Computed values

PET-OMAD-S (machine-learned potential) predicts that Sc4BiSb3 in Pm-3m has a cell volume per atom of 25 Å^3/atom.
As measured, unstrained CaF2 (Fm-3m) has a band gap of 12.0 eV. GW (G₀W₀@PBE) gives fluorite calcium difluoride (uniaxial [001] strain of +0.5%) a theoretical energy band gap of 10.7 eV.